Simulation summary

compound & symmetry & case & method & atomic volume [A^3/atom] & measured \\
\hline
USiO4 & I4_1/amd & - & DFT-PBEsol & 13 & volume 12.77 Å³/atom (diffraction) \\
In5AlP4Sb2 & P3m1 & - & DFT-PBEsol & 27 & - \\
Nb6Ti7 & R-3m & - & PET-OMat-S (machine-learned potential) & 18 & - \\
BaAg4Sn & F-43m & - & PET-OMat-S (machine-learned potential) & 24 & - \\
FeCoRuGe & P3m1 & P3m1 order with 67% unlike pairs & PET-OMat-S (machine-learned potential) & 13 & - \\
InAl6P7 & R3m & -1% uniaxial strain along [11-20] & DFT-PBEsol & 21 & - \\
C5H6IN3O2 & P2_12_12_1 & at 0.5 GPa & r2SCAN+D3(BJ) & 12 & C5H6IN3O2 (P212121) at ambient pressure: volume 12.28 Å³/atom (173 K, diffraction) \\
Cd3Sn3S4Se2 & C2/m & - & DFT-r2SCAN & 23 & - \\